DFT results

manganese nickel nitride Mn3NiN [P-4m2, no. 115] / AM05 (remark: doubtful: it includes the strain energy of another functional's geometry) / ΔE_f: -0.28 eV atom⁻¹
zirconium rhenium silicide ZrReSi [P-62m, no. 189] / MACE-MPA-0 (machine-learned potential) / atomic volume: 16.2 Å3/atom
strontium lanthanum indium oxide SrLaInO4 [I4mm, no. 107] / LDA (VWN) / computed minimum direct band gap: 3.433 eV
paraelectric LiNbO3 / DFT-LDA / atomic volume: 10.3 Å3/atom; vs expt.: volume = 10.29 Å³/atom (diffraction)
lithium gallium telluride LiGaTe2 [R-3m, no. 166] / PET-OMAD-S (machine-learned potential) / ΔE_f: -0.47 eV atom⁻¹
Sn4GeS3Te2 [Cm, no. 8], ε_[010] = +3%, uniaxial / GGA-PBEsol / atomic volume: 25.8 Å3/atom
Cd4S3Te [P3m1, no. 156] / r²SCAN / isotropic shear modulus μ (Hill approximation): 16.03 GPa / polycrystalline Young's modulus (Hill): 43.79 GPa / second-order elastic constant C11: 77.57 GPa / second-order elastic constant C12: 45.57 GPa / second-order elastic constant C13: 38.98 GPa
Cd3ICl5, sheet / RPBE / electron effective mass m*: 0.55 m₀
tungsten molybdenum nitride WMoN2 [Pmm2, no. 25] / GGA-PBEsol / D(E) averaged from about 0.2 eV below to about 0.2 eV above E_F: 0.502 states/eV per atom / mean Fermi velocity ⟨v_F⟩: 5.692 10⁵ m/s
indium gallium antimonide InGaSb2 [P3m1, no. 156] / GGA-PBEsol / second-order elastic constant C44: 19.40 GPa / ν (Hill average): 0.282 / H_V (empirical estimate): 3.544 GPa / longitudinal wave speed c_L in a polycrystal: 3.704 km/s / transverse wave speed c_T in a polycrystalline solid: 2.042 km/s / Debye temperature from elastic wave velocities: 214.4 K
Sr-Mn-Bi compound SrMnBi2 [I-4m2, no. 119] / GGA-PBE / maximum spin magnetic moment on a single atom: 3.787 μB; vs expt.: SrMnBi2 (I4/mmm): ordered moment = 3.75 μB (for Mn, at 10 K, by neutron diffraction, on a single crystal)
gallium aluminum oxide GaAl3O6 [R3, no. 146], ε_[11-20] = -1%, uniaxial / GGA-PBEsol / elastic strain energy: 1.088 meV/atom / applied uniaxial stress (σ > 0 for tension): -3.679 GPa